Simulation summary

[GW (G₀W₀@PBE)] cubic antiperovskite Ca3NSb, at p = 3 GPa: calculated E_gap = 0.88 eV
[SCAN+rVV10] Cs2Na2PoTe [Imma] (remark: doubtful: it includes the strain energy of another functional's geometry): enthalpy of formation = -1.09 eV/atom
[r²SCAN] orthorhombic Cs3Li2Cl5 [Imm2, No. 44]: cell volume per atom = 29.4 Å³ per atom
[PBEsol] triclinic AlInGa2S4Se2 [P1, No. 1], +0.8% axial strain in the [010] direction (remark: without LO-TO splitting): highest-frequency Γ mode without LO–TO splitting = 423 cm⁻¹
[optB88-vdW] tetragonal Nb3Ta4Mo [P4/mmm, No. 123]: N(E) within ~0.2 eV of E_F = 1.290 states/eV per atom
[r²SCAN+rVV10] Hf4C2SbP [P-6m2]: N(E) within ~0.2 eV of E_F = 0.434 states/eV per atom
[rev-vdW-DF2] orthorhombic silicon(IV) selenide: highest zone-center phonon frequency of the computed cell = 483.9 cm⁻¹
[rVV10] trigonal HfPtSSe3 [P3m1, No. 156], at p = 3 GPa (remark: without LO-TO splitting): highest-frequency Γ mode without LO–TO splitting = 291 cm⁻¹
[PBEsol] trigonal SiC (carborundum) [P3m1, No. 156], +3% strain along the [11-20] axis, no transverse cell relaxation (remark: without LO-TO splitting): highest-frequency Γ mode without LO–TO splitting = 903 cm⁻¹ [experimental value: unstrained SiC (3-layer polytype, F-43m): highest zone-centre phonon = 795 cm⁻¹ (Raman)]
[PBEsol] monoclinic AgAl2O3Br [Cm, No. 8]: arithmetic mean of the Voigt and Reuss shear moduli = 23.14 GPa, Young's modulus (Voigt–Reuss–Hill average) = 62.48 GPa, ν_VRH = 0.350, longitudinal sound velocity v_l (polycrystalline) = 4.659 km s⁻¹, S-wave velocity of the polycrystalline material = 2.237 km s⁻¹
[r²SCAN] cubic ZrRuNiMg [F-43m, No. 216]: N(E) within ~0.2 eV of E_F = 0.301 states/eV per atom, mean Fermi velocity ⟨v_F⟩ = 3.677 10⁵ m/s, intraband plasma frequency ω_p (isotropic average) = 2.711 eV, directionally averaged resistivity–mean free path product = 25.90 10⁻¹⁶ Ω m²
[r²SCAN] ZnGa2SnN4 [Pmm2] (remark: doubtful: the gap is so narrow that the bands may be inverted): directionally averaged hole effective mass (harmonic mean) = 0.819 m_0